First-principles data

- monoclinic Ti₂MnSe₄S₂ (No. 12): DFT-HSE06 (remark: doubtful: it includes the strain energy of another functional's geometry) formation energy -1.1 eV/atom
- tetragonal Mg₄ScRh₅ (No. 123): DFT (LDA) (remark: doubtful: it includes the strain energy of another functional's geometry) formation energy -0.6 eV/atom
- orthorhombic Mg₂LaPd (No. 63): DFT-HSE06 (remark: doubtful: it includes the strain energy of another functional's geometry) formation energy -0.6 eV/atom
- cubic PtS₂ (platinum disulfide) (No. 227): DFT-PBEsol formation energy -0.4 eV/atom [experiment: PtS2 (P-3m1): formation enthalpy = -110.1 kJ/mol (298 K)]
- CsRbLiSb (P21/m): revTPSS formation energy -0.5 eV/atom
- rhombohedral BaIrIn₂ (No. 160): DFT (LDA) (remark: doubtful: it includes the strain energy of another functional's geometry) formation energy -0.3 eV/atom
- orthorhombic PtNi₂ (No. 63): DFT (LDA) (remark: doubtful: it includes the strain energy of another functional's geometry) formation energy 0.0 eV/atom
- hexagonal Ti₄GaSn (No. 187): rev-vdW-DF2 (remark: doubtful: it includes the strain energy of another functional's geometry) formation energy -0.3 eV/atom
- orthorhombic Ag₅RhCo₆Al₄ (No. 42): DFT-HSE06 (remark: doubtful: it includes the strain energy of another functional's geometry) formation energy -0.1 eV/atom
- BaCu2SnS4 (P3121): SG4 (remark: doubtful: it includes the strain energy of another functional's geometry) formation energy -0.8 eV/atom
- cubic ScNi (No. 221): DFT (LDA) formation energy -0.5 eV/atom [experiment: formation enthalpy = -89.4 kJ/mol (powder, direct synthesis calorimetry)]
- monoclinic Ta₄MoWO₁₂ (No. 12): DFT-r2SCAN formation energy -2.5 eV/atom
- tetragonal ScGeSe (No. 129): DFT-PBEsol formation energy -1.1 eV/atom
- rhombohedral InBiSe₂ (No. 160): PET-OMat-S (machine-learned potential) formation energy -0.4 eV/atom
- Ba4C2N4Br2ICl (P1): SCAN (remark: doubtful: it includes the strain energy of another functional's geometry) formation energy -1.7 eV/atom
- orthorhombic Ag₂SnTe₃ (No. 36): GAM (remark: doubtful: it includes the strain energy of another functional's geometry) formation energy -0.1 eV/atom
- tetragonal TaRhCoZn (No. 119): DFT-PBEsol formation energy -0.4 eV/atom
- tetragonal La₂MoO₆ (No. 142): vdW-DF2 (remark: doubtful: it includes the strain energy of another functional's geometry) formation energy -3.3 eV/atom
- trigonal TiSn₄Se₁₀ (No. 164): DFT (LDA) (remark: doubtful: it includes the strain energy of another functional's geometry) formation energy -0.5 eV/atom
- tetragonal BaPt₂Zn₂ (No. 139): DFT-r2SCAN formation energy -0.7 eV/atom
- triclinic Mg₅Zn₇Ge₆O₂₄ (No. 1): optB88-vdW (remark: doubtful: it includes the strain energy of another functional's geometry) formation energy -2.1 eV/atom
- Mg2GaPN4 (Pmn21): r²SCAN+D3(BJ)-ATM formation energy -1.0 eV/atom
- monoclinic Sr₂AlGeP (No. 11): DFT-PBEsol formation energy -0.7 eV/atom
- monoclinic Sc₃Sb₂Te (No. 12): r²SCAN+SOC formation energy -1.2 eV/atom
- monoclinic HfZr₂TiSe₈ (No. 12): r²SCAN+D3(BJ) formation energy -1.5 eV/atom
- tetragonal Tl₂HgGeTe₄ (No. 121): DFT-r2SCAN formation energy -0.3 eV/atom
- SrAu3Sn3 (Pmmn): SOGGA (remark: doubtful: it includes the strain energy of another functional's geometry) formation energy -0.5 eV/atom
- cubic Cu₃CoSe₄ (No. 215): DFT-PBEsol formation energy -0.1 eV/atom
- orthorhombic Zr₃Co₃Zn₂Hg (No. 38): WC (remark: doubtful: it includes the strain energy of another functional's geometry) formation energy -0.3 eV/atom
- wolframite-type magnesium tungstate: LAK (remark: doubtful: it includes the strain energy of another functional's geometry) formation energy -2.7 eV/atom [experiment: formation enthalpy = -1517 kJ/mol, or -2.621 eV/atom (298 K, Kubaschewski's thermochemical tables)]
- cubic Sc₄Ge₃ (No. 220): DFT-HSE06 formation energy -0.9 eV/atom
- Cu4CoSnSiS7 (P1): DFT-HSE06 (remark: not the ground state) formation energy -0.6 eV/atom